Computed values

Compound, Space group, Theory, Result, experimental value
Ca₃NF₃, Pm3̄m, r2SCAN, theoretical minimum vertical gap between the valence and conduction bands 2.58 eV, -
SrZnOTe, P6₃mc, HSEsol, theoretical minimum vertical gap between the valence and conduction bands 2.85 eV; theoretical fundamental gap including spin–orbit effects 2.55 eV; theoretical density 5.40 g/cm^3; decomposition energy (negative if stable) 11 meV/atom, -
Lu₂Os₂O₇ pyrochlore, -, HSE06, theoretical minimum vertical gap between the valence and conduction bands 1.52 eV, -
w-BN, P63mc, HSE06, theoretical minimum vertical gap between the valence and conduction bands 9.95 eV, "BN (hexagonal (layered), P63/mmc): smallest direct gap 6.42 eV (film, 300 K, photocurrent excitation spectroscopy)"
Na₃Ca₃NbO₇, R3, HSE06, theoretical minimum vertical gap between the valence and conduction bands 5.31 eV; theoretical density 3.64 g/cm^3; decomposition energy (negative if stable) 39 meV/atom, -
PbTa₂O₆ (lead metatantalate), P3̄1m, HSE06, theoretical minimum vertical gap between the valence and conduction bands 4.42 eV, -
(NH₄)₆Tl₃Mg₈RuF₂₇, P1, HSE06, theoretical minimum vertical gap between the valence and conduction bands 4.18 eV; theoretical fundamental gap including spin–orbit effects 3.98 eV, -
BiSeCl, Pnma, HSE06, theoretical minimum vertical gap between the valence and conduction bands 2.43 eV, -
LuCuI₄, Pc, HSE06, theoretical minimum vertical gap between the valence and conduction bands 3.95 eV; theoretical density 4.87 g/cm^3; decomposition energy (negative if stable) 59 meV/atom, -
ilmenite-type CuVO₃, R3̄, HSE06, theoretical minimum vertical gap between the valence and conduction bands 1.48 eV, -
Y₂SiO₄Se, Pbcm, HSE06, theoretical minimum vertical gap between the valence and conduction bands 3.63 eV; theoretical fundamental gap including spin–orbit effects 3.57 eV; theoretical density 5.16 g/cm^3; decomposition energy (negative if stable) 8 meV/atom, "density 5.187 g/cm³ (orthorhombic, calculated from X-ray cell)"
Ba23PbMo8O48, P1, r2SCANh, theoretical minimum vertical gap between the valence and conduction bands 3.23 eV; theoretical fundamental gap including spin–orbit effects 3.17 eV; theoretical density 6.18 g/cm^3; decomposition energy (negative if stable) 21 meV/atom, -
BeAl₂ThN₄, I4̄2m, HSE06, theoretical minimum vertical gap between the valence and conduction bands 3.09 eV; theoretical fundamental gap including spin–orbit effects 2.56 eV, -
K₂MgSiTe₄, I4̄2m, HSE06, theoretical minimum vertical gap between the valence and conduction bands 2.03 eV; theoretical fundamental gap including spin–orbit effects 1.89 eV, -
Ti3Sn8GeO16, C222, HSE06, theoretical minimum vertical gap between the valence and conduction bands 1.95 eV, -
CuZn₂AlSe₄, I4̄2m, HSE06, theoretical minimum vertical gap between the valence and conduction bands 2.19 eV; theoretical fundamental gap including spin–orbit effects 2.13 eV; theoretical density 4.95 g/cm^3; decomposition energy (negative if stable) 1 meV/atom, -
BaCa(CO3)2, P21/m, HSE06, theoretical minimum vertical gap between the valence and conduction bands 6.76 eV, -
HgHfO3, R-3c, HSE06, theoretical minimum vertical gap between the valence and conduction bands 2.88 eV; theoretical density 10.88 g/cm^3; decomposition energy (negative if stable) 79 meV/atom, -
LiTlHgZnS₄, I4̄, HSE06, theoretical minimum vertical gap between the valence and conduction bands 1.71 eV, -
ZnBeS₂, Pna2₁, HSE06, theoretical minimum vertical gap between the valence and conduction bands 4.74 eV, -
Li2Ba3(O2)4, C2/c, HSE06, theoretical minimum vertical gap between the valence and conduction bands 4.08 eV; theoretical density 4.92 g/cm^3, -
Ga3Si4S3, P-3m1, HSE06, theoretical minimum vertical gap between the valence and conduction bands 1.34 eV; theoretical fundamental gap including spin–orbit effects 1.21 eV, -
Sr₂Bi₂O₇, Imma, HSE06, theoretical minimum vertical gap between the valence and conduction bands 1.93 eV; theoretical fundamental gap including spin–orbit effects 1.84 eV; theoretical density 7.10 g/cm^3; decomposition energy (negative if stable) -46 meV/atom, -
GaVF5, C2/c, r2SCAN+U, theoretical minimum vertical gap between the valence and conduction bands 2.17 eV; theoretical fundamental gap including spin–orbit effects 2.17 eV, -